Calculations on Sn3SiO8 in Immm (+2.25% biaxial strain in the (001) plane, other dimensions held) with rSCAN yield an effective mass of electrons of 0.21 m0.
Calculations on CaCd2P2 in P-3m1 (at 6 GPa) with PBE+D3(BJ) (remark: doubtful) yield an effective mass of electrons of 0.17 m0.
Calculations on TaWC in C2/m (-1.2% (001) biaxial strain) with PBE yield a theoretical E_gap of 0.00 eV.
Calculations on Ba3TiO5 in I4/mcm with LDA+U yield a theoretical E_gap of 2.42 eV.
Calculations on Cs2SnBrClI4 in I4mm (+1.5% (001) biaxial strain) with HSE03 yield a theoretical E_gap of 1.24 eV.
Calculations on MgSiN2 in R3m with LDA (remark: without LO-TO splitting) yield a highest Γ-point phonon frequency of 1061 1/cm. When MgSiN2 (wurtzite-derived orthorhombic, Pna21) is measured, the highest zone-centre phonon is 1026 cm⁻¹ (powder, Raman).
With PBEsol, we obtain for AgCu5AlSn in R3m a formation energy per atom of -0.02 eV atom⁻¹.
With PBEsol, we obtain for AgInSe2 in P4/nmm (+3% (001) biaxial strain) an ε⊥ (normal to the (001) plane) of -3.330 %.